DFT results

Within PET-OMAD-S (machine-learned potential), CaMg₅Sb₄ (No. 164) is found to have a volume of 26.7 Å³ per atom.

Ti7Cr (Cmmm) was studied in r²SCAN, where its volume equals 16.5 Å³ per atom.

Within HSE06, CuVN₂ (No. 166) is found to have a volume of 9.3 Å³ per atom.

TaAlCu₄ (No. 216) was studied in EAM (force field), where its volume equals 13.6 Å³ per atom.

NbV₂Ga₃ (No. 12) was studied in HSE06, where its volume equals 14.6 Å³ per atom.

ordered In₀.₂₅Al₀.₇₅As (No. 25) was studied in r²SCAN, where its volume equals 24.1 Å³ per atom.

YSc₅AlN₇ (No. 160) was studied in r²SCAN, where its volume equals 11.4 Å³ per atom.

Experiment gives unstrained NiAl (Pm-3m) a volume of 11.96 Å³/atom (diffraction). B2 NiAl (Pm-3m) (+1% uniaxial strain along [110]) was studied in EAM (force field), where its volume equals 11.4 Å³ per atom.

aluminum niobate (No. 216) was studied in PET-MAD-S 1.6 (machine-learned potential), where its volume equals 23.5 Å³ per atom.

SrCaSb (I4/mmm) (at 4 GPa) was studied in r2SCAN+rVV10, where its volume equals 31.1 Å³ per atom.

Within PBEsol, MgCoNi₂C (No. 123) is found to have a volume of 10.6 Å³ per atom.

InGa₂P₃ (No. 186) was studied in r2SCAN+SOC, where its volume equals 22.0 Å³ per atom.

Within HSE12s, WSi3C4 (Amm2) is found to have a volume of 11.0 Å³ per atom.

YSc₂InN (No. 123) (+1.5% uniaxial strain along [110]) was studied in MS-B86bl, where its volume equals 19.8 Å³ per atom.

As measured, NiB (Cmcm) has a volume of 8.02 Å³/atom (diffraction). Within r2SCAN+rVV10, NiB (P63/mmc) is found to have a volume of 8.3 Å³ per atom.

V₅Pd (No. 65) was studied in MS-B86bl, where its volume equals 13.5 Å³ per atom.

Si2CN4 (Aea2) (-1.2% uniaxial strain along [100]) was studied in r²SCAN, where its volume equals 13.1 Å³ per atom.

Within MACE-MPA-0+D3(BJ) (machine-learned potential), La₆IrO₁₂ (No. 148) (+0.8% uniaxial strain along [0001]) is found to have a volume of 16.0 Å³ per atom.

Within HSE03, HfAu4Ga (Cmmm) is found to have a volume of 17.7 Å³ per atom.

Within PET-MAD-S 1.6 (machine-learned potential), ordered WTiGe₀.₅Si₃.₅ (No. 99) is found to have a volume of 13.8 Å³ per atom.

Within vdW-DF3-opt2, Zn₃Al₃SbAs₂Se₃ (No. 8) is found to have a volume of 24.0 Å³ per atom.

As measured, unstrained In2Te5 (C2/c) has a volume of 35.19 Å³/atom (diffraction). diindium pentatelluride (No. 12) (+0.75% uniaxial strain along [010]) was studied in r2SCAN+D3(BJ), where its volume equals 34.9 Å³ per atom.

ordered Sn₀.₆₂₅Si₀.₃₇₅ (No. 38) was studied in r²SCAN, where its volume equals 29.0 Å³ per atom.

Within r²SCAN, Li2LaPd2 (Fmmm) is found to have a volume of 19.6 Å³ per atom.

CoNiGaHg (No. 47) was studied in HSE06, where its volume equals 13.4 Å³ per atom.

Ga₃BSb₄ (No. 115) was studied in LDA, where its volume equals 25.0 Å³ per atom.

Within HISS+SOC, Ba₂RhPd (No. 160) is found to have a volume of 38.3 Å³ per atom.

MnPt₂ (No. 71) was studied in MACE-MPA-0 (machine-learned potential) (remark: not the ground state), where its volume equals 15.1 Å³ per atom.

Measurements on TaPt3 (Pmmn) find a volume of 15.39 Å³/atom (diffraction). Within SCAN+rVV10, D022 TaPt₃ is found to have a volume of 15.1 Å³ per atom.

In the lab, unstrained Ba5Ta4O15 (P-3m1) shows a volume of 14.23 Å³/atom (diffraction). Within PET-OMAD-S+D3(BJ) (machine-learned potential), Ba₅Ta₄O₁₅ (No. 164) (+3% biaxial strain in the (0001) plane) is found to have a volume of 14.4 Å³ per atom.

B4PAsSb2 (R3m) (+1% uniaxial strain along [11-20]) was studied in LDA, where its volume equals 15.1 Å³ per atom.

Experiment gives AgAlSe2 (I-42d) a volume of 23.83 Å³/atom (diffraction). chalcopyrite silver aluminum selenide was studied in r²SCAN, where its volume equals 24.6 Å³ per atom.